Simulation summary

According to LDA, a 2D sheet of MoTe2 in P21/m (2 layers) has a work function of 4.70 eV. In experiments on MoTe2 (1T' (monoclinic), P21/m), the work function is 4.5 eV (film, UPS). According to GGA-PBEsol, Si3CSn2 in Imm2 has a density of states within about 0.2 eV of the Fermi level of 0.137 states/eV per atom. At the PET-OMAD-S (machine-learned potential) level, the (010) surface of TaNbP2 in Imm2 (10.0 Å film) shows a surface energy of 2.88 J/m². According to GGA-PBEsol, a (100)-oriented surface of MgSiO3 in C2/m (10.3 Å film) has an ionization potential of 6.53 eV.